ZrFe4N5 in P3m1 was studied in r²SCAN, where its net magnetization equals 0.00 Bohr magnetons per atom.

wurtzite BAs was studied in HSE06, where its computed Eg equals 1.78 eV. When BAs (cubic (zinc blende), F-43m) is measured, the band gap is 1.82 eV (single crystal, 300 K, UV-visible absorption).

WP2 in Cmc21 was studied in r2SCAN+rVV10, where its net magnetization equals 0.00 Bohr magnetons per atom.

Li2SiF6 in R3 was studied in HSE06, where its computed Eg (direct) equals 10.86 eV, its theoretical density equals 2.80 g cm⁻³ and its E_hull (compound itself excluded from the hull) equals 29 meV/atom. As measured, Li2SiF6 (trigonal, P321) has a density of 2.914 g/cm³ (X-ray density).

FeAgCs2Cl6 double perovskite was studied in r2SCAN+U, where its theoretical density equals 3.91 g cm⁻³.

Within r²SCAN, MnBaO2 in Ima2 is found to have a formation energy from the elements of -2.25 eV per atom.

Within HSE06, Au3BaNaSb2 in R-3m is found to have a computed Eg of 0.00 eV.

Within r2SCAN+U, CrLi2O4 in I-42d (element: Li) is found to have a computed bandgap of the Li-filled structure of 0.67 eV.

ScFeNa2O4 in P2/m was studied in r²SCAN, where its theoretical density equals 3.95 g cm⁻³, its E_hull (compound itself excluded from the hull) equals 38 meV/atom and its crystal binding energy relative to isolated atoms equals 5.19 eV per atom.

RbAs2F7 in C2/m was studied in r²SCAN, where its volume equals 17.0 Å3/atom.

Within r2SCAN+U, Cr3F7 in C2/c is found to have a net magnetization of 0.00 Bohr magnetons per atom.

AlRu2GdC in Cmcm was studied in r²SCAN, where its formation energy from the elements equals -0.46 eV per atom.

Within HSE06, LuZn3N3 in P63/mmc is found to have a net magnetization of 0.00 Bohr magnetons per atom.

Within r2SCAN+rVV10, LiGeBO4 in I-4 is found to have a theoretical density of 3.71 g cm⁻³, an E_hull (compound itself excluded from the hull) of 5 meV/atom and a crystal binding energy relative to isolated atoms of 5.64 eV per atom.

Within r²SCAN, CuRb3C4 in P63/mmc is found to have a formation energy from the elements of 0.23 eV per atom.

Within HSE06, Cd2OS in Pmn21 is found to have a formation energy from the elements of -0.83 eV per atom.

Within r²SCAN, AlBa2AsO6 in Fm-3m is found to have a volume of 11.8 Å3/atom.

Within r2SCAN+rVV10, AlHg3AsTe3 in R3m is found to have a theoretical density of 7.17 g cm⁻³, an E_hull (compound itself excluded from the hull) of 52 meV/atom and a crystal binding energy relative to isolated atoms of 2.29 eV per atom.

CsGeF5 in P-62c was studied in PBE, where its net magnetization equals 0.00 Bohr magnetons per atom.

Within r²SCAN, SnIr2YLa in P42/mnm (no spin) is found to have a volume of 22.6 Å3/atom.

WTe2I in Pmmn was studied in r2SCAN+rVV10, where its volume equals 29.7 Å3/atom.

Ru3TiSr4O12 in P21/c was studied in r²SCAN, where its theoretical density equals 6.15 g cm⁻³, its E_hull (compound itself excluded from the hull) equals -4 meV/atom, its crystal binding energy relative to isolated atoms equals 5.65 eV per atom and its DOS(EF) equals 0.06 per eV per atom.

Within r²SCAN, NaVSi2O6 in C2/c is found to have a net magnetization of 0.00 Bohr magnetons per atom.

4H-ZnS in P63mc was studied in the RPA on the volume (on PBEsol's orbitals), where its RPA atomic volume equals 19.73 Å3/atom. In experiments on ZnS (P63mc), the volume is 19.81 Å³/atom (4-layer polytype, diffraction).

Within HSE06, AlCa2SbO6 in P21/c is found to have a computed Eg of 5.14 eV.

Within r2SCAN+U, Fe2CuF6 in P-1 is found to have a net magnetization of 0.00 Bohr magnetons per atom.

NaCu4Sb2 in R-3m was studied in r²SCAN, where its volume equals 18.9 Å3/atom.

V2LaCaO6 in P21 was studied in r2SCAN+U, where its formation energy from the elements equals -3.12 eV per atom.

Within r²SCAN, Hf2N2Se in P-3m1 is found to have a volume of 15.0 Å3/atom.

Within HSE06, SnPbTe2 in R-3m is found to have a computed Eg of 0.66 eV.

cubic RbGeBr3 in Pm-3m was studied in HSE06+D3, where its volume equals 32.2 Å3/atom. In the lab, RbGeBr3 (Pna21) shows a volume of 34.80 Å³/atom (diffraction).

Within r²SCAN, Pt2YLu2 in P3m1 is found to have a formation energy from the elements of -1.16 eV per atom.